Computed values

| crystal | space group | system | functional | remark | result | experiment |
|---|---|---|---|---|---|---|
| InNb3 | P4/mmm, no. 123 | - | DFT-HSE06 | - | cell volume per atom 18.7 Å³/atom | InNb3 (Pm-3n): volume = 18.64 Å³/atom (diffraction) |
| LaO9ScY4 | Cm, no. 8 | - | DFT-HSE06 | - | calculated Eg (direct) 5.412 eV | - |
| YCoIn | C2/m | - | DFT-HSE06 | doubtful: it relaxed to a cell whose proportions differ from the given one's by over 8% | calculated band-gap energy 0.00 eV | - |
| Fe3Ge | Fm-3m | spins ferromagnetic | DFT-PBEsol | - | unit-cell edge length a 5.656 Å; mass density 8.815 g/cm^3; average nearest-neighbour interatomic distance 2.449 Å | Fe3Ge (Fm-3m): a = 5.77 Å (nanostructure, HAADF-STEM) |
| CdHgMgS3 | Imm2, no. 44 | - | DFT-HSE06 | - | cell volume per atom 24.7 Å³/atom | - |
| FPS3 | Pc, no. 7 | - | HSE06+D3 | - | cell volume per atom 24.0 Å³/atom | - |
| BiCl6MgRb | P312, no. 149 | at 4.5 GPa | DFT-r2SCAN | - | median optical transition energy E_med 9.228 eV | - |
| Se6Sr3W | C2/m, no. 12 | - | PET-MAD-S 1.6 (machine-learned potential) | without LO-TO splitting | highest Γ-point phonon frequency 250 1/cm | - |
| Rh2Si2U | Fmmm, no. 69 | +1.5% biaxial strain in the (110) plane | SevenNet-l3i5 (machine-learned potential) | - | strain energy Es 6.501 meV atom⁻¹; mean in-plane stress σ∥ (positive = tensile) 4.158 GPa | - |
| CdMnS2 | R3m, no. 160 | - | DFT-r2SCAN | not the ground state | formation enthalpy -0.93 eV per atom | - |
| BaO8P2Se | C2/m, no. 12 | - | DFT-HSE06 | - | mass density 4.017 g/cm^3; average nearest-neighbour interatomic distance 1.668 Å; unit-cell edge length a 8.165 Å; lattice parameter b 5.227 Å; unit-cell edge length c 7.896 Å; lattice parameter β (conventional cell) 94.66 deg | - |
| Cs2O4ScY | P-3m1, no. 164 | - | vdW-DF3-opt2 | - | electron band mass 0.47 m₀ | - |
| Ba2CdF6 | I4/mmm, no. 139 | - | DFT-PBEsol | - | formation enthalpy -3.21 eV per atom | - |
| N3NbSr2 | C2/c, no. 15 | +1% biaxial strain in the (001) plane | M08-HX | - | calculated Eg (direct) 5.746 eV | - |
| Ga2Ru | P4/mmm, no. 123 | - | DFT-r2SCAN | - | DOS near EF (about ±0.2 eV) 0.464 states/eV per atom; mean Fermi speed 4.893 10⁵ m/s; polycrystalline shear modulus in the Voigt-Reuss-Hill approximation 51.78 GPa; polycrystalline Young's modulus (Hill) 136.9 GPa; elastic stiffness c11 183.2 GPa; elastic stiffness c12 67.50 GPa | - |
| Ge2Ru4Si2TaZr2 | Immm, no. 71 | - | DFT-PBEsol | without LO-TO splitting | highest Γ-point phonon frequency 447 1/cm | - |
| ordered CaAl1.5Ga2.5 | Pm, no. 6 | - | optPBE-vdW | - | cell volume per atom 20.8 Å³/atom | - |
| Ni8TiV | Pmmm, no. 47 | - | SevenNet-l3i5 (machine-learned potential) | - | incompressibility 190 GPa | - |
| Ag5Au3 | P2/m, no. 10 | - | DFT-HSE06 | - | calculated band-gap energy 0.00 eV | - |
| Al3BGaP5 | R3m, no. 160 | - | evGW0@r²SCAN | - | calculated Eg (direct) 2.071 eV | - |
| KNbO3 | P4mm | - | DFT-PBEsol | - | formation enthalpy -2.64 eV per atom | KNbO3 (orthorhombic perovskite, Amm2): formation enthalpy = -1336 kJ/mol, or -2.769 eV/atom (powder, 298 K, oxide melt solution calorimetry with thermochemical cycle) |
| Co4NbPt | F-43m, no. 216 | - | MACE-MPA-0 (machine-learned potential) | - | polycrystalline shear modulus in the Voigt-Reuss-Hill approximation 88.09 GPa; polycrystalline Young's modulus (Hill) 232.9 GPa; elastic stiffness c11 332.5 GPa; elastic stiffness c12 160.5 GPa; elastic stiffness c44 89.51 GPa; ν_VRH 0.322 | - |
| ordered Mo0.5W0.5 | P4/nmm, no. 129 | - | DFT-HSE06 | - | DOS near EF (about ±0.2 eV) 0.402 states/eV per atom; mean Fermi speed 6.108 10⁵ m/s | - |
| Ga3Ru7 | C2/m, no. 12 | - | DFT-PBEsol | - | formation enthalpy 0.00 eV per atom | - |